Simulation summary

| formula | symmetry | case | theory | remark | result | measured |
|---|---|---|---|---|---|---|
| Sb2 Te3 | P2₁/m, No. 11 | - | r2SCAN+rVV10 | - | computed band-gap energy 0.22 eV | Sb2 Te3 (phase not stated): band gap = 0.3 eV (thermal gap, slowly crystallized samples; zero gap also reported) |
| KTlO2 | P63/mmc | on the lattice of KInO2 | HSE | - | computed band-gap energy 2.51 eV | - |
| TiPTe | Immm | - | r²SCAN | - | E_form -0.78 eV per atom | - |
| PbGeSi4 | P3m1 | - | GGA-PBEsol | - | elastic tensor component C33 140.5 GPa; elastic tensor component C44 36.71 GPa; Hill-averaged Poisson ratio 0.269; polycrystalline longitudinal sound velocity 5.013 km/s; aggregate shear-wave velocity V_S 2.820 km/s; Debye temperature derived from elastic moduli 327.3 K | - |
| Al1 Cd1 O4 Sc1 | R3m, No. 160 | - | r²SCAN | - | theoretical density 4.998 g/cc; average nearest-neighbor distance 1.971 Å; unit-cell parameter a 3.283 Å; cell parameter along the c axis 26.51 Å; avg. NN distance at the Cd site (4 neighbors) 2.152 Å | - |
| Fr2PI5 | I4mm | - | PET-MAD-S 1.6 (machine-learned potential) | - | E_form -1.08 eV per atom | - |
| Ag2 Ba1 S4 V1 | I222, No. 23 | - | GGA-PBEsol | - | min. optical phonon freq. at Γ (imag. as negative) 18.04 cm⁻¹ | - |
| Si2 V1 W2 | P4/mbm, No. 127 | - | SevenNet-0 (machine-learned potential) | - | E_form -0.22 eV per atom | - |
| Cs1 O4 Rb2 Re1 | I4̄, No. 82 | +2.4% (001) biaxial strain | GGA-PBEsol | - | min. optical phonon freq. at Γ (imag. as negative) 56.04 cm⁻¹; one-third of the trace of the high-frequency dielectric tensor 3.301; orientationally averaged refractive index in the long-wavelength limit 1.817; extraordinary minus ordinary refractive index -0.049 | - |
| Ag1 Au1 Zn2 Zr2 | P6̄m2, No. 187 | 5 GPa | r²SCAN | - | change in cell volume -3.740 % | - |
| Al3 Ti1 | P4/mmm, No. 123 | - | HSE | - | E_form -0.18 eV per atom | Al3 Ti1 (I4/mmm): formation enthalpy = -148 kJ/mol (at 298 K, by direct reaction calorimetry) |
| O1 Sr1 | P6₃/mmc, No. 194 | - | r²SCAN | - | theoretical density 4.236 g/cc; average nearest-neighbor distance 2.465 Å; unit-cell parameter a 4.270 Å; cell parameter along the c axis 5.144 Å; minimum distance from Sr to any other atom 2.465 Å | O1 Sr1 (Fm-3m): density = 4.9 g/cm³ |
| As1 Br2 Cl1 Zn3 | Pm, No. 6 | - | DFT-LDA | - | average electron effective mass 0.17 m_e | - |
| Hf3SnSe8 | P-3m1 | - | r2SCAN+D3(BJ) | - | volume per atom 25.7 Å3/atom | - |
| SrIrSi | P4/nmm | - | TPSS | - | E_form -0.73 eV per atom | - |
| As4 Ga2 In5 Sb3 | R3m, No. 160 | - | DFT-LDA | doubtful: it includes the strain energy of another functional's geometry | E_form -0.12 eV per atom | - |
| Ge2 S5 Se1 Sn4 | Cm, No. 8 | - | HSE | doubtful: it includes the strain energy of another functional's geometry | enthalpy of mixing ΔH_mix from the P3m1 end members Sn₂GeSe₃ and Sn₂GeS₃ 1.956 meV/atom | - |
| Si3 Sn1 | P3m1, No. 156 | +0.75% (0001) biaxial strain | PET-OMAD-S (machine-learned potential) | - | volume per atom 23.5 Å3/atom | - |
| Al1 Mg1 Rh1 Ti1 | F4̄3m, No. 216 | - | PET-OMAD-S (machine-learned potential) | - | B_0 131 GPa | - |
| Be2 Cd2 Hg1 S6 Zn1 | Cm, No. 8 | strained +2.25% in shear between [100] and [010] | MACE-MPA-0 (machine-learned potential) | - | strain-induced change in total energy 0.467 meV/atom; shear stress 0.315 GPa | - |
| Cu2 O5 Sc2 Se2 Sr3 | I4/mmm, No. 139 | - | DFT-LDA | doubtful: it includes the strain energy of another functional's geometry | E_form -2.66 eV per atom | - |
| Ti4O2PSe | P-6m2 | - | r²SCAN | - | density of states N(E) averaged over approximately E_F ± 0.2 eV 0.624 states/eV per atom | - |
| Ag1 Cu1 Sc2 Se4 | I4̄2m, No. 121 | uniaxially strained by +1.5% along [001] | GGA-PBEsol | without LO-TO splitting | ω_max(Γ) 271 cm⁻¹ | - |
| Cu1 Rh1 Y1 Zn1 | F4̄3m, No. 216 | cell parameters taken from YRhPdZn | WC | - | density of states N(E) averaged over approximately E_F ± 0.2 eV 0.574 states/eV per atom; average v_F 5.706 10⁵ m/s | - |